{"formula": "MnCr2O8", "sg": "P-3", "xc": "r²SCAN+U+rVV10", "enthalpy of formation [eV per atom]": -1.5}
{"formula": "ThOTe", "sg": "P4/nmm", "xc": "r²SCAN+rVV10", "enthalpy of formation [eV per atom]": -2.9}
{"formula": "Ag2TiO3", "sg": "C2/c, No. 15", "xc": "r2SCAN", "enthalpy of formation [eV per atom]": -1.7}
{"formula": "antiperovskite Tb3InN", "xc": "r2SCAN", "enthalpy of formation [eV per atom]": -1.2}
{"formula": "Ce2Ac2O7", "sg": "Fd-3m, No. 227", "xc": "r2SCAN", "enthalpy of formation [eV per atom]": -3.7}
{"formula": "Sr2P7Br", "sg": "P213, No. 198", "xc": "r2SCAN", "enthalpy of formation [eV per atom]": -0.9}
{"formula": "GeSiS3", "sg": "P21/c", "xc": "r²SCAN+rVV10", "enthalpy of formation [eV per atom]": -0.5}
{"formula": "BaYAgTe2Se", "sg": "Cmcm, No. 63", "xc": "r²SCAN+rVV10", "enthalpy of formation [eV per atom]": -1.6}
{"formula": "Ca2Ag3TaO6", "sg": "C2/m, No. 12", "xc": "r2SCAN", "enthalpy of formation [eV per atom]": -2.1}
{"formula": "PdIr2F9", "sg": "P321", "xc": "r2SCAN", "enthalpy of formation [eV per atom]": -1.5}
{"formula": "Mg2NiO3", "sg": "P-3m1", "xc": "r²SCAN+U", "enthalpy of formation [eV per atom]": -2.4}
{"formula": "betaII-Li2FeSiO4", "xc": "r²SCAN+U", "enthalpy of formation [eV per atom]": -2.5}
{"formula": "La6IrO12", "sg": "R-3, No. 148", "xc": "r2SCAN", "enthalpy of formation [eV per atom]": -3.1}
{"formula": "BiSbTe2S", "sg": "R3m, No. 160", "xc": "r²SCAN+rVV10", "enthalpy of formation [eV per atom]": -0.3}
{"formula": "YbNi2", "sg": "Fd-3m", "xc": "r2SCAN", "enthalpy of formation [eV per atom]": -0.3, "experimental value": "formation enthalpy = -96.01 kJ/mol (Knudsen effusion vapour pressures)"}
{"formula": "Y3CuGeSe7", "sg": "P63", "xc": "r2SCAN", "enthalpy of formation [eV per atom]": -1.5}
{"formula": "cubic Nb3Sn", "xc": "r2SCAN", "enthalpy of formation [eV per atom]": -0.2, "experimental value": "NbSn0.3333 (alloy, Pm-3n): formation enthalpy = -21.59 kJ/mol (298 K, Knudsen effusion mass spectrometry at high temperature)"}
{"formula": "Ag2Cr3TaS8", "sg": "R-3m", "xc": "r2SCAN", "enthalpy of formation [eV per atom]": -0.9}
{"formula": "Zn3BeS4", "sg": "P-43m, No. 215", "xc": "r2SCAN", "enthalpy of formation [eV per atom]": -1.0}
{"formula": "gasparite-(La) (LaAsO4)", "xc": "r2SCAN", "enthalpy of formation [eV per atom]": -2.6, "experimental value": "formation enthalpy = -1556.9 kJ/mol (298 K)"}
{"formula": "Mn2TiSe6", "sg": "C2/m, No. 12", "xc": "r²SCAN+rVV10", "enthalpy of formation [eV per atom]": -0.9}
{"formula": "monoclinic double perovskite Sr2SmNbO6", "xc": "r2SCAN", "enthalpy of formation [eV per atom]": -3.3}
{"formula": "coulsellite (Na3CaMg3AlF14)", "xc": "r2SCAN", "enthalpy of formation [eV per atom]": -3.7}
{"formula": "SnTaF7", "sg": "P21/m, No. 11", "xc": "r2SCAN", "enthalpy of formation [eV per atom]": -3.1}
{"formula": "Sr4Al6CrO16", "sg": "I-4m2, No. 119", "xc": "r2SCAN", "enthalpy of formation [eV per atom]": -3.1}
{"formula": "ZnCoCr4O8", "sg": "F-43m, No. 216", "xc": "r²SCAN+U", "enthalpy of formation [eV per atom]": -2.2}
{"formula": "Ba2P7I", "sg": "P21/m, No. 11", "xc": "r²SCAN+rVV10", "enthalpy of formation [eV per atom]": -0.9}
{"formula": "NaOsO3", "sg": "Pnma, No. 62", "xc": "r2SCAN", "enthalpy of formation [eV per atom]": -1.4}
{"formula": "KNiPO4·H2O", "sg": "Pmn21, No. 31", "xc": "r²SCAN+U", "enthalpy of formation [eV per atom]": -1.9}
{"formula": "Mg2MnTa2O8", "sg": "C2/c", "xc": "r²SCAN+U", "enthalpy of formation [eV per atom]": -3.0}
{"formula": "BiAsO4", "sg": "P21/c", "xc": "r2SCAN", "enthalpy of formation [eV per atom]": -1.4, "experimental value": "BiAsO4 (phase not stated): formation enthalpy = -795.21 kJ/mol (298.15 K)"}
{"formula": "Li10N3Br", "sg": "P-6m2, No. 187", "xc": "r2SCAN", "enthalpy of formation [eV per atom]": -0.6}